Calculated properties

1. Y4AsTe3 [I4/mmm], (100) surface, 9.0 Å film: N12 (remark: doubtful: it includes the strain energy of another functional's geometry) surface energy 0.41 J/m2
2. cobalt distannide (CoSn2) [I4/mcm], Rh_Co defect, 1/8 substitution: v2-sregTM density of states within about 0.4 eV of the Fermi level 0.505 states/eV per atom
3. MoSSe [Pnnm], nanosheet, 1L nanosheet: MVS theoretical band gap 1.80 eV; vs measured: MoSSe (P3m1): band gap 1.96 eV (film, 1 layer, 13 K, scanning tunnelling spectroscopy)
4. CoAl2F9 [P-3m1], neutral Al vacancy, 36-atom cell: MVS density of states within about 0.4 eV of the Fermi level 0.317 states/eV per atom, spin polarisation near the Fermi level -89.56 %, net spin moment of the cell 15 μB, largest spin moment on one atom 3.510 μB